Simulation summary

| crystal | space group | case | method | result | observed |
|---|---|---|---|---|---|
| As2CaCePd2 | Pnnm, no. 58 | - | HSE | calculated band-gap energy 0.51 eV | - |
| Bi3Fr8Pd4Sb | Imm2, no. 44 | - | PET-MAD-S 1.6 (machine-learned potential) | mean atomic volume 41.9 Å³ per atom | - |
| AuNiPd2Sn4 | P-3m1, no. 164 | - | GGA-PBEsol | calculated band-gap energy 0.00 eV | - |
| Al4SSeTe2 | R3m, no. 160 | - | r²SCAN+rVV10 | conduction-band effective mass 0.45 m_e | - |
| AlGa2N3 | P-3m1 | - | r²SCAN+D3(BJ) | calculated band-gap energy 2.01 eV | AlGa2N3 (alloy, P63mc): band gap 4.09 eV (film, photoluminescence peak) |
| BaBiO3 | Pm-3m, no. 221 | at p = 4.5 GPa | HSE | calculated band-gap energy 0.00 eV | - |
| FeNiPt6 | P4/mmm, no. 123 | - | GGA-PBEsol | mean atomic volume 14.1 Å³ per atom | - |
| Rb6Bi2SC4O16 | Fd-3 | - | MACE-MPA-0 (machine-learned potential) | mean atomic volume 17.9 Å³ per atom | - |